Computed values

Within HSE06, an orthorhombic Y2Rh2Zn(010) slab (space group #71) (11.6 Å thick) is found to have an electronic density of states near the Fermi level (within about 0.2 eV) of 0.377 states/eV per atom.
A nanosheet of trigonal Li2PtBr6 (space group #162) (1 monolayer) was studied in HSE12s, where its computed band gap Eg equals 3.19 eV.
The neutral point defect Cu_i in rhombohedral MgCdZn5O7 (space group #160) (42-atom host supercell) was studied in HLE16, where its computed max. energy gap near EF equals 0.665 eV and its computed gap between the highest occupied and lowest unoccupied levels equals 0.000 eV.
The (10-10) surface of In2PSb (space group P-3m1) (6.9 Å film) was studied in HISS (remark: doubtful: it includes the strain energy of another functional's geometry), where its surface energy equals 0.35 J/m².
Within rVV10, Ta2NbWS8 (space group Pmm2) is found to have an electronic density of states near the Fermi level (within about 0.4 eV) of 0.570 states/eV per atom.
a monoclinic Ag2Te3S(010) slab (space group #9) (6.0 Å thick) was studied in WC (remark: doubtful: it includes the strain energy of another functional's geometry), where its surface energy equals 0.41 J/m².
cubic CaYAuGe (space group #216) was studied in HSE06, where its electronic density of states near the Fermi level (within about 0.2 eV) equals 0.249 states/eV per atom and its mean carrier speed at the Fermi energy equals 5.223 10⁵ m/s.
tetragonal CrPd8 (space group #139) was studied in PBEsol+DMFT (remark: not the ground state), where its largest persistent d-electron local moment in the paramagnet equals 4.068 μ_B and its largest unscreened (instantaneous) d-shell local moment equals 4.199 μ_B.
Within r2SCAN+rVV10, the (100) surface of CaNiAsN (space group P4/nmm) (3.7 Å film) is found to have an electron affinity χ of 3.24 eV.
Within HSE06, the point defect Ga_Sn in cubic CaZnSn (space group #216) (substituted fraction x = 1/8) (remark: doubtful: it includes the strain energy of another functional's geometry) is found to have a substitution energy of 0.74 eV.
Within DD-PBE0, triclinic NaAuPbTe2 (space group #2) is found to have a computed max. energy gap near EF of 1.451 eV and a computed gap between the highest occupied and lowest unoccupied levels of 1.451 eV.
Within r2SCAN+SOC, the (010) surface of Si3CSn2 (space group Cm) (3.8 Å film) is found to have an ionization potential (IP) of 4.95 eV.
Within r2SCAN+SOC, N substituting for C (site 3 of 5) in Si6C5Ge (space group Pm) (1 in 10) is found to have an electronic density of states near the Fermi level (within about 0.4 eV) of 0.113 states/eV per atom.
monoclinic Lu4Te3SO3 (space group #5) was studied in HSE06 (remark: doubtful: it includes the strain energy of another functional's geometry), where its E_mix (ref. Lu4Te3S4 and Lu4Te3O4, both C2/m) equals 54.91 meV per atom.
The (100) surface of Sr2IrO3 (space group Immm) (7.3 Å film) was studied in r2SCAN+D3(BJ), where its surface energy equals 1.43 J/m².
A (100) film of ZrMo4 (about 7 Å thick ({210} on the underlying cubic axes), with Nb for the outermost Mo) was studied in optPBE-vdW, where its workfunction equals 4.32 eV.
Within r2SCAN, a neutral P interstitial in Y2RuNi3P4 (space group P-4m2) (30-atom cell, from the pure elements) is found to have a defect formation enthalpy ΔHf of 3.13 eV.
KCeS2 (space group R-3m) was studied in r2SCANh, where its computed gap between the highest occupied and lowest unoccupied levels equals 1.790 eV and its largest single-site spin moment (m_max) equals 0.984 μ_B. In experiments on it, the ordered moment is 0.32 μB (delafossite, rhombohedral, for Ce, 0.072 K, neutron powder diffraction).
tetragonal Ta4CoAl (space group #124) was studied in PBEsol, where its formation enthalpy equals -0.20 eV atom⁻¹.
Within MS-PBEl, the (010) surface of Ti3Mo2Pt (space group Cmmm) (19.9 Å film) is found to have a workfunction of 4.22 eV.
Within HSE06, the point defect Cl_S in tetragonal MgZnS2 (space group #115) (+1.5% biaxial strain in the (001) plane, 1/16 doping) (remark: doubtful: the k-mesh, or the interpolation on it, may be too coarse) is found to have a computed max. energy gap near EF of 3.626 eV.
A neutral N vacancy (site 4 of 4) in Y3Sc5N8 (space group P2/m) (32-atom cell, from the pure elements) was studied in PET-OMat-S (machine-learned potential), where its defect formation enthalpy ΔHf equals 3.33 eV.
Se substituting for Br in a sheet of Sc2O2ClBr (1 in 4) was studied in MS-PBEl (remark: doubtful), where its ionization potential (IP) equals 6.86 eV.
a rhombohedral MgAu4CuAl2(10-10) slab (space group #166) (5.1 Å thick) was studied in PBEsol (remark: doubtful: the cells may differ in a second way, such as a distortion that only some of them made, so their differences needn't come from the stated change), where its surface energy equals 0.92 J/m².
The point defect Ti_Nb (14-fold site) in trigonal Ta2Nb2W7Mo (space group #156) (substituted fraction x = 1/6) was studied in HSE06 (remark: doubtful), where its electronic density of states near the Fermi level (within about 0.4 eV) equals 0.422 states/eV per atom.
Within rVV10, rhombohedral Ta3MoS7Se (space group #160) is found to have an electronic density of states near the Fermi level (within about 0.4 eV) of 0.530 states/eV per atom.
Li4MgZnCd2As4 (space group I-42m) was studied in r2SCAN, where its transverse wave speed cT in a polycrystalline solid equals 2.888 km s⁻¹ and its elastic Debye temperature θD equals 353.1 K.
The point defect C_O in tetragonal LaYSbO2 (space group #107) (substituted fraction x = 1/10) was studied in r2SCAN, where its electronic density of states near the Fermi level (within about 0.4 eV) equals 0.333 states/eV per atom.
The point defect Sn_As in triclinic Cs2Al2As2O9 (space group #2) (substituted fraction x = 1/8) was studied in r2SCAN, where its total spin magnetic moment of the cell equals 1 μ_B and its largest single-site spin moment (m_max) equals 0.843 μ_B.
Within PBEsol, Re substituting for Mo in MoP (space group P3m1) (1 in 18) is found to have an electronic density of states near the Fermi level (within about 0.4 eV) of 0.382 states/eV per atom.
tetragonal Zr8Cu2GaPd (space group #89) was studied in WC (remark: doubtful: it includes the strain energy of another functional's geometry), where its formation enthalpy equals -0.28 eV atom⁻¹.
a tetragonal VCo8(110) slab (space group #139) (5.2 Å thick) was studied in PBEsol (remark: doubtful), where its mean nearest-neighbour distance equals 2.402 angstrom, its slab thickness between the outermost nuclei equals 3.416 angstrom and its shortest interatomic distance d_min equals 2.382 angstrom.